Compound, Symmetry, Case, Method, Remark, Result, experiment
PbTe, P63/mmc, -, GFN1-xTB (tight binding), without LO-TO splitting, highest optical phonon frequency at Γ 162 cm⁻¹, "PbTe (Fm-3m): highest zone-centre phonon = 31.7 cm⁻¹ (a transverse optical mode, at 300 K)"
CuIn2SnO6, P-6m2, P = 5 GPa, r²SCAN, -, computed Eg 0.0 eV, -
TiCo, P4/nmm, -, SevenNet-l3i5 (machine-learned potential), -, V/N 14 Å³/atom, -
AuCuSn2, R-3, -, GGA-PBE, -, computed Eg 0.0 eV, -
ordered In1.5Ga0.5O3, R3, applied [0001]–[11-20] shear of +2.25%, PBE+D3(BJ), -, computed Eg 1.1 eV, -
ordered Mg0.2Zn0.8O, P3m1, "P3m1-type order, 20% pairs of dissimilar atoms", PBE+D3(BJ), -, computed lowest direct band-gap energy E_dir 1.006 eV, "Mg0.2Zn0.8O (alloy, Fm-3m): smallest direct gap = 4.73 eV (film, abstract says band gap)"
ordered In0.4Al0.6N, R3m, -, GGA-PBEsol, -, reciprocal of the direction-averaged inverse hole effective mass 0.542 m_0, -
WMoSe2Te2, P-6m2, -, LDA, doubtful, reciprocal of the direction-averaged inverse hole effective mass 0.899 m_0, -
Al7PAs6, Imm2, -1% biaxial strain in the (001) plane, PET-OMat-S (machine-learned potential), -, V/N 23 Å³/atom, -
Bi3Sb, R3m, ε_biax = +0.5% in the (0001) plane, PBEsol+D3(BJ), -, strain energy per atom 0.454 meV per atom; average in-plane stress (tensile positive) 0.429 GPa, -
Ni3Sn4, C2/m, at 3 GPa, LDA, -, DOS within ~0.2 eV of EF 0.383 states/eV per atom, -
Zr7NbN8, C2/m, -, GGA-PBE, -, computed Eg 0.0 eV, -